Calculated properties

Within M05-2X, S at the O position (S_O) in Rb3WO3F3 (R3, no. 146) (1 out of 9) is found to have a calculated widest gap near the Fermi level of 6.914 eV and a calculated gap between filled and empty levels of 6.914 eV.
Within hybrid DFT (HSE06), Y at the Ba position (Y_Ba) in cubic BaZrO3 (Pm-3m, no. 221) (1 out of 8) is found to have a calculated widest gap near the Fermi level of 4.847 eV and a calculated gap between filled and empty levels of 0.000 eV. Experiment gives undoped BaZrO3 (Pm-3m) a band gap of 5.02 eV (powder, diffuse reflectance).
A neutral F monovacancy (V_F) (next to 2 Cd) in CsK2CdF5 (Immm, no. 71) (36-atom host supercell) was studied in HISS, where its calculated widest gap near the Fermi level equals 4.549 eV, its calculated gap between filled and empty levels equals 1.671 eV, its net spin moment of the cell equals 1 μB and its largest spin moment on one atom equals 0.062 μB.
Y at the Sc position (Y_Sc) in ScVO4 (C2/c, no. 15) (1 out of 4) was studied in vdW-DF2, where its calculated widest gap near the Fermi level equals 2.397 eV and its calculated gap between filled and empty levels equals 2.397 eV. Experiment gives undoped ScVO4 (I41/amd) an optical gap of 3.49 eV (77 K, lowest band of the luminescence excitation spectrum).
Neutral Zn on the Te site (Zn_Te) (site 1 of 2) in Zn7S5Te2 (Cm, no. 8) (28-atom host supercell) was studied in DFT (r2SCAN), where its calculated widest gap near the Fermi level equals 0.592 eV and its calculated gap between filled and empty levels equals 0.592 eV.
P substituting for N in Li8N2Te (I41md) (1 in 8) was studied in hybrid DFT (HSE06), where its calculated widest gap near the Fermi level equals 3.009 eV and its calculated gap between filled and empty levels equals 3.009 eV.
Within DFT-PBEsol, neutral Se on the Ag site (Se_Ag) in CaLaAgSe3 (Cmcm, no. 63) (36-atom host supercell) (remark: doubtful: the cell's symmetry or starting geometry may have kept it from a lower structure) is found to have a calculated widest gap near the Fermi level of 1.293 eV and a calculated gap between filled and empty levels of 0.000 eV.
A neutral Li monovacancy (V_Li) in LiNi2IO6 (R3, no. 146) (40-atom host supercell) was studied in hybrid DFT (HSE06), where its calculated widest gap near the Fermi level equals 2.014 eV, its calculated gap between filled and empty levels equals 1.186 eV, its net spin moment of the cell equals 1 μB and its largest spin moment on one atom equals 1.721 μB.
Within DFT-PBEsol, Si at the B position (Si_B) in tusionite (MnB2SnO6) (1 out of 8) (remark: doubtful) is found to have a calculated widest gap near the Fermi level of 0.662 eV.
Hf substituting for Sc in Ra2ScSbO6 (Fm-3m) (1 in 4) was studied in hybrid DFT (HSE06), where its calculated widest gap near the Fermi level equals 4.252 eV and its calculated gap between filled and empty levels equals 0.000 eV.
Within hybrid DFT (HSE06), P at the O position (P_O) in delafossite AgAlO2 (R-3m, no. 166) (1 out of 26) (remark: doubtful) is found to have a calculated widest gap near the Fermi level of 0.822 eV. In the lab, undoped AgAlO2 (R-3m) shows an optical gap of 3.6 eV (powder, diffuse reflectance).
Within DFT-PBEsol, a neutral Se monovacancy (V_Se) in LiCd2AlSe4 (I-4, no. 82) (40-atom host supercell) is found to have a calculated widest gap near the Fermi level of 1.747 eV and a calculated gap between filled and empty levels of 1.747 eV.
Within PBEsol+D3, HgZn5Se6 (P1, no. 1) is found to have a calculated widest gap near the Fermi level of 0.591 eV and a calculated gap between filled and empty levels of 0.591 eV.
Ge at the O position (Ge_O) (site 1 of 3) in Ta2O5 (Pmmn, no. 59) (Ge doping level: 10%) was studied in hybrid DFT (HSE06) (remark: doubtful: a hybrid seldom loses a moment, so this one has probably kept a false state from its start), where its calculated widest gap near the Fermi level equals 0.640 eV, its calculated gap between filled and empty levels equals 0.000 eV, its net spin moment of the cell equals 0.125 μB and its largest spin moment on one atom equals 0.040 μB. Measurements on undoped Ta2O5 (phase not stated) find a band gap of 3.85 eV (crystalline).
Within CAM-B3LYP, BaPbCl4 (P4/mmm, no. 123) is found to have a calculated widest gap near the Fermi level of 6.977 eV and a calculated gap between filled and empty levels of 6.977 eV.
Within HSE06+D3(BJ), Bi3Sb3S2Te7 (P1, no. 1) is found to have a calculated widest gap near the Fermi level of 0.760 eV and a calculated gap between filled and empty levels of 0.760 eV.
Ga at the B position (Ga_B) (site 2 of 2) in Al2B3N5 (I-4m2, no. 119) (Ga doping level: 16.7%) was studied in SCAN, where its calculated widest gap near the Fermi level equals 3.273 eV and its calculated gap between filled and empty levels equals 3.273 eV.
Within hybrid DFT (HSE06), Ga at the Cd position (Ga_Cd) (site 1 of 2) in CdTiO3 (Pmc21, no. 26) (1 out of 8) is found to have a calculated widest gap near the Fermi level of 3.522 eV and a calculated gap between filled and empty levels of 0.000 eV. As measured, undoped CdTiO3 (phase not stated) has a band gap of 2.8 eV.
Within BEEF-vdW, La at the Ba position (La_Ba) in Ba3Ga3Si2NbO14 (P321, no. 150) (1 out of 6) is found to have a calculated widest gap near the Fermi level of 3.712 eV and a calculated gap between filled and empty levels of 0.000 eV.
Bi at the Sb position (Bi_Sb) (site 2 of 3) in Al4B2As3Sb3 (Cm, no. 8) (1 out of 9) was studied in DFT (r2SCAN), where its calculated widest gap near the Fermi level equals 0.383 eV and its calculated gap between filled and empty levels equals 0.383 eV.
Within r2SCAN0, Mg3BN3 (P63/mmc, no. 194) is found to have a calculated widest gap near the Fermi level of 3.573 eV and a calculated gap between filled and empty levels of 3.573 eV.
Within hybrid DFT (HSE06), LaCuS2 (P21/c, no. 14) is found to have a calculated widest gap near the Fermi level of 2.193 eV and a calculated gap between filled and empty levels of 2.193 eV.
P at the O position (P_O) (5-fold site) in orthorhombic perovskite LaScO3 (P doping level: 8.33%) was studied in B3LYP, where its calculated widest gap near the Fermi level equals 1.930 eV, its calculated gap between filled and empty levels equals 1.523 eV, its net spin moment of the cell equals 1 μB and its largest spin moment on one atom equals 0.480 μB. When undoped LaScO3 (Pnma) is measured, the band gap is 6.0 eV (onset of optical conductivity).
Within DFT (LDA), Sn at the Hg position (Sn_Hg) in wurtzite-stannite Cu2HgSiS4 (1 out of 4) is found to have a calculated widest gap near the Fermi level of 0.676 eV and a calculated gap between filled and empty levels of 0.676 eV.